Computed values

At the r²SCAN level, GaNiSc [P6̄2m, hexagonal] shows a shear modulus of elasticity of 45 GPa and a Young's modulus E of 120 GPa.
According to r2SCAN+U, NaMnF3 [R3m] has a V/N of 14.2 Å3/atom. Experimentally, NaMnF3 (Pnma) has a volume of 12.76 Å³/atom (diffraction).